Calculated properties

crystal  symmetry  case  theory  remark  ω_max(Γ) [1/cm]  observed
4H-SiC  P63mc  +3% uniaxial strain along [0001], other dimensions held  DFT (r2SCAN)  without LO-TO splitting  878  unstrained SiC (3-layer polytype, F-43m): highest zone-centre phonon 795 cm⁻¹ (Raman)
monoclinic Nb2TaCN2  #5  -  PET-MAD-S 1.6 (machine-learned potential)  without LO-TO splitting  619  -
rock salt hafnium carbide  -  -  DFT-PBE  without LO-TO splitting  429  -
orthorhombic titanium monosilicide  #65  +3% biaxial strain in the (001) plane, other dimensions held  PET-OMAD-S (machine-learned potential)  without LO-TO splitting  337  -
fluorite-type Sn2Pt  #225  -  DFT-PBEsol  without LO-TO splitting  144  -
tetragonal calcium lanthanum sulfide  #122  +2% biaxial strain in the (001) plane  DFT-PBEsol  without LO-TO splitting  277  -
cubic Sn8Ge7C  #216  -  PET-OMat-S (machine-learned potential)  without LO-TO splitting  406  -
trigonal AlGa2PAs2  #156  +0.75% biaxial strain in the (11-20) plane  DFT (r2SCAN)  without LO-TO splitting  412  -